{"formula": "wolframite-type FeNbO4", "case": "+1% equibiaxial strain in (001)", "xc": "DFT (r2SCAN)", "remark": "doubtful", "mh* (harmonic average over directions) [mₑ]": 1.797}
{"formula": "Li3NbS2Se2", "sg": "Cmm2", "xc": "hybrid DFT (HSE06)", "V/N [A^3/atom]": 29.5}
{"formula": "Li6UO6", "sg": "R-3m", "xc": "DFT (PBEsol)", "remark": "without LO-TO splitting", "ω_max(Γ) [cm^-1]": 708}
{"formula": "hcp Co", "sg": "P6_3/mmc, No. 194", "xc": "PET-OMat-S (machine-learned potential)", "total energy with respect to the Pm-3n structure [meV atom⁻¹]": -100.3}
{"formula": "La2Y2PtCu3", "sg": "Pmm2", "case": "Pmm2 order with 25% unlike pairs", "xc": "hybrid DFT (HSE06)", "remark": "doubtful: it includes the strain energy of another functional's geometry", "energy relative to the Pmm2 ordering with 75% unlike pairs [meV atom⁻¹]": 2.004}
{"formula": "HgTlN3O6", "sg": "R3, No. 146", "xc": "vdW-DF-cx", "remark": "doubtful", "mh* (harmonic average over directions) [mₑ]": 1.458}
{"formula": "VHf2SeS5", "sg": "Cm, No. 8", "xc": "rVV10+SOC", "near-Fermi-level density of states (DOS, window half-width ≈ 0.2 eV) [states/eV per atom]": 0.455, "largest atomic spin magnetic moment [Bohr magnetons]": 1.139, "largest single-atom μ_orb (magnitude) [Bohr magnetons]": 0.025}
{"formula": "LaScO2Se", "sg": "Cmcm, No. 63", "case": "uniaxial [100] strain of +2.4%", "xc": "DFT (PBEsol)", "V/N [A^3/atom]": 17.7}
{"formula": "ZnGeF6", "sg": "P-31c", "xc": "DFT (r2SCAN)", "threshold energy for strong absorption (10 per micrometer) [eV]": 6.647, "reflectivity at 589 nm [%]": 3.788, "index of refraction at 589 nm": 1.483, "optical constant k at λ = 589 nm": 0.000, "index of refraction at 193 nm": 1.700, "optical constant k at λ = 193 nm": 0.115}
{"formula": "PSeSN3Cl2", "sg": "P-1, No. 2", "case": "in the unit cell of VSeSN3Cl2", "xc": "r2SCAN+rVV10", "remark": "doubtful", "mh* (harmonic average over directions) [mₑ]": 0.830}
{"formula": "CaCu6Ge2", "sg": "P4/mmm, No. 123", "xc": "PET-OMAD-S (machine-learned potential)", "frequency of the lowest Γ-point optical mode (negative values denote imaginary frequencies) [cm^-1]": 31.86}
{"formula": "Cu2ZnGeS4", "sg": "Aem2, No. 39", "xc": "PET-MAD-S 1.6 (machine-learned potential)", "bulk modulus [GPa]": 75}
{"formula": "SrRu2Se6", "sg": "P-31m, No. 162", "xc": "DFT (PBEsol)", "remark": "without LO-TO splitting", "ω_max(Γ) [cm^-1]": 232}
{"formula": "SrCd3Ga2", "sg": "P6/mmm, No. 191", "xc": "DFT (PBEsol)", "remark": "without LO-TO splitting", "ω_max(Γ) [cm^-1]": 184}
{"formula": "Mg2Pt3Si", "sg": "R-3m, No. 166", "xc": "hybrid DFT (HSE06)", "near-Fermi-level density of states (DOS, window half-width ≈ 0.2 eV) [states/eV per atom]": 0.144}
{"formula": "BaCa2ZnSi2O8", "sg": "P-3m1", "xc": "rigid-ion Morse (force field)", "elastic tensor component C44 [GPa]": 43.85, "Poisson's ratio (Voigt–Reuss–Hill average)": 0.287, "polycrystalline longitudinal sound velocity [km/s]": 6.298, "polycrystalline transverse sound velocity [km/s]": 3.444, "Debye characteristic temperature from elastic data [K]": 492.0}
{"formula": "NaScSe2", "sg": "P6_3/mmc, No. 194", "xc": "DFT (PBEsol)", "bulk modulus [GPa]": 47}
{"formula": "HgCu5", "sg": "P-62m, No. 189", "xc": "BEEF-vdW", "heat of formation [eV atom⁻¹]": 0.14}
{"formula": "monoclinic HfO2", "sg": "P2_1/c, No. 14", "xc": "DFT (r2SCAN)", "V/N [A^3/atom]": 11.4, "experimental value": "volume = 11.53 Å³/atom (diffraction)"}
{"formula": "InBi2", "sg": "P6/mmm, No. 191", "case": "uniaxial ε_[1-100] = +1.6%, ε⊥ = 0", "xc": "SCAN", "remark": "doubtful", "average band velocity magnitude at EF [10⁵ m/s]": 10.59}
{"formula": "Cu12In3Sn", "sg": "P4/mmm, No. 123", "xc": "DFT (r2SCAN)", "near-Fermi-level density of states (DOS, window half-width ≈ 0.4 eV) [states/eV per atom]": 0.283}
{"formula": "2H-SrNiO3", "case": "pressure: 9 GPa", "xc": "hybrid DFT (HSE06)", "theoretical electronic band gap [eV]": 3.03}
{"formula": "GeBi2Se2Te2", "sg": "R-3m", "case": "at 6 GPa", "xc": "hybrid DFT (HSE06)", "remark": "doubtful", "near-Fermi-level density of states (DOS, window half-width ≈ 0.2 eV) [states/eV per atom]": 0.379}
{"formula": "Pb4SSe2Te", "sg": "F222, No. 22", "xc": "GFN1-xTB (tight binding)", "V/N [A^3/atom]": 26.5}
{"formula": "C20Br14N4", "sg": "P-1", "case": "at 3 GPa", "xc": "PBEsol+D3(BJ)", "remark": "doubtful", "mh* (harmonic average over directions) [mₑ]": 1.821}
{"formula": "Mg5Pt6Al", "sg": "Immm, No. 71", "xc": "DFT (r2SCAN)", "bulk modulus [GPa]": 148}
{"formula": "Ag3Al5", "sg": "Cm, No. 8", "xc": "rVV10", "near-Fermi-level density of states (DOS, window half-width ≈ 0.2 eV) [states/eV per atom]": 0.271}
{"formula": "Ag4Zn2SnSiO8", "sg": "P1, No. 1", "case": "-1.6% equibiaxial strain in (100)", "xc": "DFT (r2SCAN)", "V/N [A^3/atom]": 13.8}
{"formula": "alpha-CF4", "sg": "C2/c", "case": "at 4 GPa", "xc": "HSE06+D3", "remark": "doubtful: two programs disagree under rVV10", "V/N [A^3/atom]": 10.5, "experimental value": "CF4 (C2/c) at ambient pressure: volume = 13.28 Å³/atom (diffraction)"}
{"formula": "Sc2BC2", "sg": "I4/mmm", "case": "+1.5% biaxial strain in the (001) plane", "xc": "DFT (r2SCAN)", "remark": "without LO-TO splitting", "ω_max(Γ) [cm^-1]": 1342}
{"formula": "In3AlSb4", "sg": "P2/m", "case": "+2.4% shear strain between [100] and [010]", "xc": "DFT (r2SCAN)", "near-Fermi-level density of states (DOS, window half-width ≈ 0.2 eV) [states/eV per atom]": 0.595, "energy difference ΔE with respect to the unstrained lattice [meV atom⁻¹]": 1.115, "τ [GPa]": 0.543}
{"formula": "AuH", "sg": "P63mc", "xc": "PBEsol+D3(BJ)", "V/N [A^3/atom]": 10.7}